Simulation summary

rhombohedral InGa5AlSb7 (R3m, no. 160), +1.6% biaxial strain parallel to (10-10)
functional: GGA-PBE
energy relative to the unstrained cell: 4.159 meV/atom
mean in-plane stress, positive in tension: 1.390 GPa

monoclinic ordered NiGe0.25Si0.75 (Pm, no. 6), +1% biaxial strain parallel to (001)
functional: GGA-PBE
computed band gap: 0.00 eV

monoclinic CdSnO2 (P21/m, no. 11), pressurized to 4 GPa
functional: r²SCAN
lattice constant a: 5.013 Å
lattice constant b: 3.411 Å
lattice constant c: 7.675 Å
density: 6.759 g/cm³
mean distance to the nearest neighbour: 2.099 Å
shortest distance from O to its first shell of neighbours: 2.029 Å

hexagonal YP2 (P6/mmm, no. 191)
functional: PW91
volume: 19.0 Å³ per atom

monoclinic Al4SnO8 (C2/m, no. 12)
functional: GGA-PBEsol
lowest optical phonon at the zone centre (negative if imaginary): 140.0 cm⁻¹

hexagonal CsF (caesium fluoride) (P63/mmc, no. 194)
functional: PBE+SOC
shear modulus (Hill average): 4.18 GPa
Young's modulus (Hill average): 11.68 GPa
energy relative to the rocksalt structure: 37.23 meV/atom
Poisson's ratio (Hill average): 0.398
expt.: CsF (Fm-3m): Poisson's ratio = 0.318 (Voigt-Reuss-Hill average of Haussühl's measured elastic constants); CsF (NaCl structure, Fm-3m): shear modulus = 9.61 GPa (polycrystal, 298 K, Voigt-Reuss-Hill average of single-crystal constants, from single-crystal elastic constants), Young's modulus = 25.41 GPa (polycrystal, 298 K, Voigt-Reuss-Hill average of single-crystal constants, from single-crystal elastic constants)

orthorhombic Pd3P (Pnma, no. 62)
functional: GGA-PBEsol
density of states within about 0.4 eV of the Fermi level: 0.384 states/eV per atom

trigonal ordered Mg0.5Zn0.5O (P3m1, no. 156), pressurized to 8 GPa
functional: GGA-PBEsol
remark: without LO-TO splitting
highest zone-center phonon: 591 cm⁻¹

orthorhombic ordered Ta0.5Nb0.5N (Imm2, no. 44)
functional: LDA
computed band gap: 0.34 eV

NiAs-type chromium(II) telluride (P63/mmc, no. 194), -1% biaxial strain parallel to (0001)
functional: SevenNet-0 (machine-learned potential)
volume: 23.1 Å³ per atom
expt.: unstrained CrTe (P63/mmc): volume = 21.31 Å³/atom (diffraction)

orthorhombic Sn2GeSiO8 (Cmmm, no. 65), under uniaxial strain of -1% in the [010] direction
functional: MACE-MPA-0+D3(BJ) (machine-learned potential)
volume: 10.4 Å³ per atom

cubic BaSrTi2O6 (BST 50/50) (Fm-3m, no. 225), under uniaxial strain of -1.5% in the [111] direction
functional: rigid-ion Morse (force field)
remark: without LO-TO splitting
highest zone-center phonon: 825 cm⁻¹

cubic Co (cobalt metal) (Fm-3m, no. 225), alternating spin-up and spin-down (001) planes
functional: GGA-PBEsol
volume: 9.8 Å³ per atom
expt.: Co (Fm-3m): volume = 11.13 Å³/atom (diffraction)

trigonal NiZnGa2 (P-3m1, no. 164), pressurized to 2 GPa
functional: GGA-PBEsol
density of states at the Fermi level: 0.485 states/eV per atom
mean Fermi velocity: 8.182 10⁵ m/s

orthorhombic ordered Sn0.5Ge0.5O2 (Pmn21, no. 31), +2% strain along [100], no Poisson relaxation
functional: GGA-PBEsol
hole mass (harmonic mean over directions): 1.469 m_e
energy relative to the unstrained cell: 5.039 meV/atom
uniaxial stress, positive in tension: 7.846 GPa

rock-salt indium monoarsenide
functional: GGA-PBEsol
bulk modulus: 72 GPa
expt.: bulk modulus = 40.6 GPa (rock-salt, high-pressure phase, extrapolated to zero pressure, EDXD)